{"compound": "In2PdRh3Y2", "space_group": "P3m1", "system": "Pd(i)^0 defect, 32-atom cell, μ_i = μ_i(pure element)", "method": "PET-OMat-S (machine-learned potential)", "formation energy [eV]": -0.94}
{"compound": "NbAu2", "space_group": "P6/mmm", "method": "r2SCAN+rVV10", "density of states within about 0.4 eV of the Fermi level [states/eV per atom]": 0.343}
{"compound": "Sn2Pb3Se2Te3", "space_group": "C2/m", "method": "HSE12", "calculated band gap [eV]": 0.55}
{"compound": "Bi2Te2Se", "space_group": "P21/m", "method": "DFT (PBEsol)", "volume [Å³ per atom]": 32.2}
{"compound": "Al2Ni2CoTi", "space_group": "Cmmm", "system": "(010) surface, 18.6 Å thick film", "method": "DFT (PBEsol)", "work function [eV]": 4.89}
{"compound": "HgTl2Se2", "space_group": "Pbam", "method": "HSE06 hybrid DFT", "formation energy [eV per atom]": -0.34}
{"compound": "PbAg2GeS4", "space_group": "Ama2", "system": "Br(S) defect (site 3 of 3), 12.5% Br doping", "observed": "undoped PbAg2GeS4 (Ama2): band gap 1.82 eV (absorption onset)", "method": "HSE06 hybrid DFT", "calculated widest gap near the Fermi level [eV]": 1.191, "calculated gap between filled and empty levels [eV]": 1.191, "net spin moment of the cell [μB]": 1, "largest spin moment on one atom [μB]": 0.223}
{"compound": "orthorhombic iron tetraboride", "system": "C(B) defect (6-fold site), 1 out of 32", "method": "r2SCAN meta-GGA", "density of states within about 0.4 eV of the Fermi level [states/eV per atom]": 0.227}